First-principles data

According to HSE06 hybrid DFT, Ba2SrWO6 (Fm-3m) has a computed energy gap of 4.24 eV. At the r²SCAN, of the electrons alone, at long wavelengths level, TlLu2CuS4 (Cmcm) shows a n of 2.690 and an optical birefringence of 0.075. According to DFT (PBE), potassium nickel trichloride (KNiCl3) (P6_3/mmc) has a net magnetic moment μ of 0.00 μB per atom. At the r²SCAN+U level, Cs2ScVF6 (I4/mmm) shows a formation energy of -3.25 eV atom⁻¹. At the r2SCAN meta-GGA level, LiYSF2 (Cmcm) shows a volume of 13.2 Å3/atom. According to r²SCAN+rVV10, cesium tetrabromoaluminate (CsAlBr4) (Pnma) has a density of 3.64 g/cc, an energy relative to the most stable decomposition products of 5 meV atom⁻¹ and a cohesive energy of 3.37 eV atom⁻¹. According to r²SCAN+rVV10, Cs3As (Pm-3m) has a density of 4.66 g/cc, an energy relative to the most stable decomposition products of 176 meV atom⁻¹, a cohesive energy of 1.64 eV atom⁻¹ and a DOS at EF of 0.86 per eV per atom. At the r²SCAN+rVV10 level, Al3C3U (P6_3/mmc) shows a computed energy gap of 0.00 eV. According to r²SCAN+rVV10, matlockite-type bismuth oxyiodide has a density of 7.94 g/cc, an energy relative to the most stable decomposition products of -45 meV atom⁻¹ and a cohesive energy of 3.38 eV atom⁻¹. Experiment gives it a density of 7.922 g/cm³ (tetragonal, 298 K). According to r2SCAN meta-GGA, Co3Ni2Pt (P-62m) has a largest atom-resolved magnetic moment of 2.04 μ_B, a saturation magnetization of 1.28 T, a spin polarization ratio at the Fermi energy (absolute value) of 68 % and an energy of the lowest non-ferromagnetic order relative to the ferromagnetic state of 128 meV per magnetic atom. At the r²SCAN+rVV10 level, Cu2NaO4Y (P4/mmm) shows a modulus of elasticity in shear of 59 GPa. At the r²SCAN+rVV10 level, CoNiSb2 (P-3m1) shows a volume of 16.6 Å3/atom. According to r2SCAN meta-GGA, BaF5Ti (P2_12_12_1) has a net magnetic moment μ of 0.00 μB per atom. At the r²SCAN+rVV10 level, F5Li2Mn (C2/c) shows a volume of 10.3 Å3/atom. Experiment gives it a volume of 10.62 Å³/atom (diffraction). At the r²SCAN+U, with Eu²⁺ and U = 5 eV level, EuF6Mg2 (P4/mmm) shows a bottom of the unoccupied 4f states (r2SCAN+U) of 14.8 eV and an uppermost filled 4f level position calculated with r2SCAN + Hubbard U of 3.9 eV. At the r2SCAN meta-GGA level, Cs3HP2Zn (Cm) shows a volume of 41.0 Å3/atom. According to r²SCAN+rVV10, MnSe2Zn (I-42d) has a volume of 23.5 Å3/atom. At the r²SCAN+rVV10 level, C2Cl4F2 (C2/m) shows a volume of 18.9 Å3/atom. At the r2SCAN meta-GGA level, BaMnS4 (I-42d) shows a formation energy of -1.06 eV atom⁻¹. According to DD-RSH-CAM with spin-orbit coupling, Mg3SSeTe (Cc) has a computed energy gap of 4.25 eV. According to r2SCAN meta-GGA, ditantalum boride (Ta2B) (I4/mcm) has a bulk modulus of 261 GPa. According to r2SCAN meta-GGA, B3Co2Fe4 (I4/mcm) has a formation energy of -0.22 eV atom⁻¹. According to DFT (PBEsol), A15 V3Au (Pm-3n) has a volume of 13.9 Å3/atom. When V3Au (Pm-3m) is measured, the volume is 15.57 Å³/atom (diffraction). At the r2SCAN meta-GGA level, BaAl2Te4 (I422) shows an ε_elec from r2SCAN of 6.25.